Computed values

Formula & Symmetry & Case & Method & Remark & Result & experimental value \\
\hline
HfS4Sn & P3m1, no. 156 & (0001) biaxial strain, ε = -1% & PBE+D3(BJ) & - & (0001) out-of-plane strain 0.545 % & - \\
pyrochlore Lu2O7Zr2 & Fd-3m, no. 227 & - & SevenNet-0 (machine-learned potential) & - & K_0 174 GPa & - \\
AgCoZn2 & P4/mmm, no. 123 & (001) biaxial strain, ε = +1% & GGA-PBE & without LO-TO splitting & highest optical phonon frequency at Γ 224 cm-1 & - \\
CdInAlO4 & R3m & -0.8% biaxial strain in the (11-20) plane & GGA-PBEsol & - & E_strained − E_unstrained 1.146 meV atom⁻¹; mean in-plane normal stress in the tension-positive convention -1.891 GPa & - \\
LiPbGe & P63/mmc & - & DFT-LDA & doubtful: the cell is unstable against strain in DFT & C11 60.48 GPa; C12 83.39 GPa; C13 10.76 GPa; C33 96.59 GPa; C44 8.22 GPa & - \\
Cl2NbS2 & C2/m, no. 12 & [100] axis strained uniaxially by -2.4% & MACE-MPA-0+D3(BJ) (machine-learned potential) & - & E_strained − E_unstrained 3.342 meV atom⁻¹; tension-positive uniaxial stress -2.039 GPa & - \\
BC2P & Pmm2, no. 25 & - & SevenNet-l3i5 (machine-learned potential) & doubtful: it relaxed to a cell whose proportions differ from the given one's by over 8% & K_0 211 GPa & - \\
GeIr & Pnma, no. 62 & (001) biaxial strain, ε = +1% & GGA-PBEsol & - & DOS within ~0.2 eV of E_F 0.573 states/eV per atom; E_strained − E_unstrained 2.492 meV atom⁻¹; mean in-plane normal stress in the tension-positive convention 2.797 GPa & - \\
MgCu2VO4 & P-6m2 & -1.5% biaxial strain in the (0001) plane & PET-OMAD-S (machine-learned potential) & - & E_strained − E_unstrained 3.904 meV atom⁻¹; mean in-plane normal stress in the tension-positive convention -4.040 GPa & - \\
ordered Hf0.5Ti0.5N & P4/mmm, no. 123 & (001) biaxial strain, ε = -1% & GGA-PBEsol & without LO-TO splitting & highest optical phonon frequency at Γ 604 cm-1 & - \\
ReTe2 & P-3m1, no. 164 & - & r²SCAN & - & DOS within ~0.2 eV of E_F 0.577 states/eV per atom; avg. Fermi velocity v_F 4.761 10⁵ m/s; spin polarization around the Fermi energy 15.90 %; max. atomic spin moment m_s 1.547 Bohr magnetons & - \\
AgSn2 & Fm-3m, no. 225 & - & GGA-PBE & - & average volume per atom 26.7 Å³ per atom & - \\
B2 IrAl & Pm-3m & - & r²SCAN & - & Poisson's ratio ν_H in the Hill approximation 0.309; polycrystalline longitudinal sound velocity 5.449 km/s; aggregate shear-wave velocity V_S 2.866 km/s; Debye temperature from elastic constants 401.6 K & - \\
Al3C3Mo4Sc2 & Cmcm, no. 63 & (001) biaxial strain, ε = -0.8% & GGA-PBE & - & DOS within ~0.4 eV of E_F 0.570 states/eV per atom; E_strained − E_unstrained 1.858 meV atom⁻¹; mean in-plane normal stress in the tension-positive convention -2.388 GPa & - \\
O9Pb3Ru2Sn & P4/mmm, no. 123 & - & MACE-MPA-0 (machine-learned potential) & without LO-TO splitting & highest optical phonon frequency at Γ 705 cm-1 & - \\
Ni2Pd2PtSi3 & Pm, no. 6 & - & PET-OMat-S (machine-learned potential) & - & K_0 146 GPa & - \\
C5Ge3Si5Sn3 & P3m1, no. 156 & [1-100] axis strained uniaxially by +2% & rev-vdW-DF2 & - & average strain perpendicular to the loading direction -0.488 % & - \\
TiGeO4 & Cmmm & +0.5% biaxial strain in the (010) plane & PET-OMAD-S (machine-learned potential) & - & average volume per atom 10.0 Å³ per atom & - \\
AuCuO & Cmme, no. 67 & - & GGA-PBE & - & ρ 9.768 g/cc; avg. NN distance r_NN 1.937 Å; cell length a 6.263 Å; b lattice parameter 6.844 Å; cell parameter along the c axis 4.387 Å; avg. NN distance at the Au site (2 neighbors) 2.075 Å & - \\
Cu & Fm-3m & - & WC & doubtful & polycrystalline longitudinal sound velocity 5.287 km/s; aggregate shear-wave velocity V_S 2.533 km/s; Debye temperature from elastic constants 377.8 K & longitudinal speed of sound 4.76 km/s (293 K, ultrasonic), transverse speed of sound 2.26 km/s (polycrystal, 293 K), Debye temperature 343 K (compiled low-temperature limit) \\
Cd4Hg2Se3Te3 & P3m1, no. 156 & - & PET-MAD-S 1.6 (machine-learned potential) & - & C44 10.21 GPa; Poisson's ratio ν_H in the Hill approximation 0.364; polycrystalline longitudinal sound velocity 3.041 km/s; aggregate shear-wave velocity V_S 1.406 km/s; Debye temperature from elastic constants 148.2 K & - \\
ordered Ga0.75Al0.25P0.25As0.75 & R3m, no. 160 & (0001) biaxial strain, ε = +1% & GGA-PBEsol & - & harmonic mean of the directional hole effective masses 0.138 m_e; E_strained − E_unstrained 2.104 meV atom⁻¹; mean in-plane normal stress in the tension-positive convention 1.609 GPa & - \\
Bi2O2Te & R3m, no. 160 & - & optB88-vdW & - & average volume per atom 22.6 Å³ per atom & - \\
AgCuN & P-6m2, no. 187 & - & GGA-PBEsol & - & formation energy from the elements 0.57 eV per atom & - \\
IrNa3Ni2O6 & C2/m, no. 12 & - & PBE+U & - & net magnetization 0.00 Bohr magnetons per atom & - \\
AgGaSSe & I2_12_12_1, no. 24 & under biaxial strain of -3% in the (001) plane, other dimensions fixed & PBE0@PBE & - & calculated bandgap energy 2.71 eV & AgGaSSe (alloy, I-42d): band gap 2.33 eV (nanostructure, UV-vis absorption edge extrapolation) \\
Li2Mn2Al2O7 & P-31c & - & r²SCAN & - & net magnetization 0.61 Bohr magnetons per atom & - \\
Ga3Li & Pm-3m, no. 221 & - & GGA-PBEsol & - & average volume per atom 15.9 Å³ per atom & - \\
O5TiW & I4mm, no. 107 & at the lattice parameters of HfWO5 & GGA-PBE & - & calculated bandgap energy 0.59 eV & - \\
Dy2V10Fe3 & P4/mbm & - & GGA-PBE & - & average volume per atom 15.8 Å³ per atom & - \\
Se5V2 & I4/mmm, no. 139 & - & revPBE & - & DOS within ~0.2 eV of E_F 0.794 states/eV per atom & - \\
Sc4Co7Ge6 & Im-3m & +1.6% uniaxial strain along [111], other dimensions held & PET-OMAD-S (machine-learned potential) & - & E_strained − E_unstrained 2.952 meV atom⁻¹; tension-positive uniaxial stress 4.276 GPa & - \\